* akimotoite (MgSiO3) (space group R-3): GGA-PBEsol bulk modulus 199 GPa; vs measured: bulk modulus 212 GPa (ilmenite, Brillouin scattering)
* BAlN₂ (space group P4̄m2): GGA-PBE shear modulus (Hill average) 177.5 GPa, Young's modulus (Hill average) 433.1 GPa, elastic constant C11 545.0 GPa, elastic constant C12 40.95 GPa, elastic constant C13 162.6 GPa